DFT results

## K2TeS4 in C2/m
r2SCAN+rVV10 shifted to the HSE06 gap results
refractive index at 589 nm (nearly perpendicular to the bc plane): 2.32
refractive index at 589 nm (along b): 3.10
refractive index at 589 nm (at 6° from c): 3.27

## C14H10O8 in C2/c
r2SCAN+rVV10 shifted to the HSE06 gap results
refractive index at 589 nm (at 32° from c): 1.81
refractive index at 589 nm (along b): 1.97
refractive index at 589 nm (at 14° from a): 2.51

## MgY5 in P4/mmm
r²SCAN results
formation energy: 0.0 eV/atom

## AgTeAt in C2/m
r2SCAN+rVV10 results
energy above hull: 25 meV/atom
density: 7.48 g/cm³
formation energy with spin-orbit coupling: -0.043 eV/atom
states at Fermi level with spin-orbit coupling: 0.002 per eV per atom

## BaAgSeI in R-3m
r2SCAN+rVV10 results
energy above hull: 81 meV/atom
cohesive energy: 3.75 eV/atom
density: 5.45 g/cm³
formation energy with spin-orbit coupling: -1.352 eV/atom

## ZnNi6Nb in P4/mmm
r²SCAN results
remark: metallic, and in good metals electrons carry most of the heat
bulk over shear modulus: 2.25
longitudinal sound speed: 6.05 km/s
transverse sound speed: 3.20 km/s
mean sound speed: 3.57 km/s
Debye temperature: 472 K
minimum lattice thermal conductivity: 1.4 W/(m K)

## CuSO4·H2O in P-1
r2SCAN+rVV10 shifted to the HSE06 gap results
refractive index at long wavelengths: 1.68
electronic permittivity: 2.82
refractive index at 589 nm: 1.70
birefringence at long wavelengths: 0.076
birefringence at 589 nm: 0.085
Abbe number: 40

## Ir3Ru in I4/mmm
r²SCAN results
bulk modulus: 370 GPa
experiment: Ir0.75Ru0.25 (alloy, Fm-3m): bulk modulus = 332 GPa (X-ray diffraction in a diamond anvil cell)

## BiGaMg2 in P4/mmm
r²SCAN results
mean Bader charge (Mg): 1.45 e
mean Bader charge (Ga): -1.11 e
mean Bader charge (Bi): -1.79 e

## Sn2SmLi in Cmcm
r²SCAN results
states at the Fermi level: 0.27 per eV per atom

## NpUTl2S6 in P2_1/c
r2SCAN+rVV10 results
mean Bader charge (Tl): 0.67 e
mean Bader charge (U): 2.19 e
mean Bader charge (Np): 2.04 e
mean Bader charge (S): -0.93 e

## Ir6ZrY5 in Cmmm
r²SCAN results
elastic constant (C11): 206 GPa
elastic constant (C12): 94.9 GPa
elastic constant (C13): 136 GPa
elastic constant (C22): 202 GPa
elastic constant (C23): 135 GPa
elastic constant (C33): 192 GPa

## SnCaBaBr6 in P4_2nm
r2SCAN+rVV10 results
nearest neighbours (Ca–Br): 2.89 Å
nearest neighbours (Sn–Br): 2.97 Å
nearest neighbours (Ba–Br): 3.15 Å

## Y4Mg5Ni2 in P2/m
r²SCAN results
absorption of a small sphere in water (400 to 700 nm): 24 μm²/μm³
absorption of a small sphere in water (700 to 1350 nm): 5.6 μm²/μm³

## InMg2NaSe4 in I-42m
r2SCAN+rVV10 results
computed band gap: 2.6 eV

## SrAg2ZnAl in Imm2
r²SCAN results
nearest neighbours (Ag–Zn): 2.58 Å
nearest neighbours (Zn–Al): 2.65 Å
nearest neighbours (Sr–Ag): 3.37 Å